First-principles data

Formula	Symmetry	Case	Functional	Remark	Result	lab value
LaY4Ag5	P4/mmm, No. 123	-	r2SCAN	-	bulk modulus B 68 GPa	-
Zr3AgN	Cmcm, No. 63	-	r2SCAN	-	bulk modulus B 143 GPa	-
Fe2Ni3	C2/m, No. 12	(31-1) surface, slab: large	RPBE	-	ΔE_H (RPBE) -0.409 eV	-
YTa(PO4)2(SO4)	Cc, No. 9	-	r2SCAN	-	net magnetic moment μ 0.00 Bohr magnetons per atom	-
cadmium cyanamide	R-3m, No. 166	-	B3LYP	-	V/N 13.8 Å³ per atom	volume = 13.10 Å³/atom (diffraction)
Er2CoAl4Ge2	I4/mmm	-	r2SCAN	-	crystallographic density D_x 6.66 g cm⁻³; energy relative to competing phases -54 meV/atom; density of states at the Fermi level 0.19 per eV per atom	-
ScRhAl	Pnma	(100) surface	r2SCAN	-	γ_surf 1.67 J m-2	-
Nb2SeF14	P21/c, No. 14	(10-1) surface	r2SCAN+rVV10	-	γ_surf 0.14 J m-2	-
SrZn7O8	P3m1, No. 156	-	r2SCAN	-	formation energy from the elements -1.74 eV/atom	-
Sc2Rh5Si	Pbam, No. 55	-	r2SCAN	-	formation energy from the elements -0.93 eV/atom	-
Mo6Fe7	R-3m	(0001) surface	r2SCAN	on the Mo side of (0001), with the saddle 0.55 eV below the gas	dissociative adsorption barrier of gas-phase H2 (r2SCAN) 0 eV	-
Sc5NbN6	C2/m	(10-1) surface	r2SCAN	-	vacuum work function 2.26 eV	-
Ir3InGa2	P-3m1, No. 164	-	r2SCAN	-	V/N 14.9 Å³ per atom	-
La4ZrN4	R-3m, No. 166	(10-17) surface	r2SCAN	-	vacuum work function 2.46 eV	-
Ti3Sn2O10	Cmm2, No. 35	-	r2SCAN+rVV10	-	hole polaron level above the VBM 0.97 eV; hole self-trapping energy 0.20 eV	-
lanthanum tungsten nitride	R3c, No. 161	-	r2SCAN with spin-orbit coupling	-	VBM spin splitting (r2SCAN) 0.000 meV; linear spin-splitting coefficient at the valence band maximum (r2SCAN) 0.05 eV Å; r2SCAN Rashba fraction of the VBM spin texture 0.00 %; CBM spin splitting (r2SCAN) 214 meV; valley splitting at the valence band maximum (r2SCAN) 0.000 meV	-
Lu17Al6CrO36	P1, No. 1	-	r2SCAN	-	theoretical energy band gap 2.75 eV	-
Th2CI3	Pbcn	-	r2SCAN+D4	the magnetic order is undecided	maximum on-site magnetic moment 0.09 μ_B; net magnetization 0.05 T	-
Mg4Mo2O9	C2/c, No. 15	-	HSE06	-	theoretical minimum direct energy gap 1.92 eV; theoretical band gap with SOC 1.84 eV; crystallographic density D_x 4.53 g cm⁻³	-
ordered InSb0.75P0.25	Pmm2, No. 25	-	HSE06+D3	-	V/N 31.0 Å³ per atom	-
zirconium pentatelluride	Cmcm, No. 63	-	r2SCAN	-	net magnetic moment μ 0.00 Bohr magnetons per atom	-
TbPt2In	P63/mmc, No. 194	-	r2SCAN	-	crystallographic density D_x 13.63 g cm⁻³; energy relative to competing phases -27 meV/atom; density of states at the Fermi level 0.50 per eV per atom	-
NaGe3P3	Pmc21, No. 26	-	r2SCAN	-	elastic shear modulus 20 GPa; Young's modulus of elasticity 50 GPa	-
Zr2Fe3Ir	R-3m, No. 166	-	r2SCAN	-	crystallographic density D_x 9.67 g cm⁻³; energy relative to competing phases -3 meV/atom; crystal binding energy relative to isolated atoms 5.85 eV/atom; density of states at the Fermi level 0.68 per eV per atom	-
Ni3Si2	Cmcm, No. 63	-	PBEsol	-	formation energy from the elements -0.61 eV/atom	Ni3Si2 (Cmc21): formation enthalpy = -55.5 kcal/mol (298 K)
Hf36GaSn18P17	P-3m1	-	r2SCAN	-	V/N 20.5 Å³ per atom	-
Hf6In2N	Fm-3m, No. 225	-	r2SCAN	-	formation energy from the elements -0.55 eV/atom	-
protactinium dicarbide	I4/mmm, No. 139	-	r2SCAN+rVV10	-	V/N 13.2 Å³ per atom	-
AgSbTeO6	Imma, No. 74	-	r2SCAN	-	bulk modulus B 135 GPa	-
MoGe63	P-43m, No. 215	-	r2SCAN	-	net magnetic moment μ 0.00 Bohr magnetons per atom	-
Sn5Te6	R-3m, No. 166	(0001) surface	the study of adsorption in HSE06 (starting from r2SCAN's structures)	-	hydrogen adsorption energy calculated with the HSE06 hybrid functional 0.57 eV	-
CoGa3(NO2)4(NO3)16	C2, No. 5	-	r2SCAN+rVV10	-	formation energy from the elements -0.44 eV/atom	-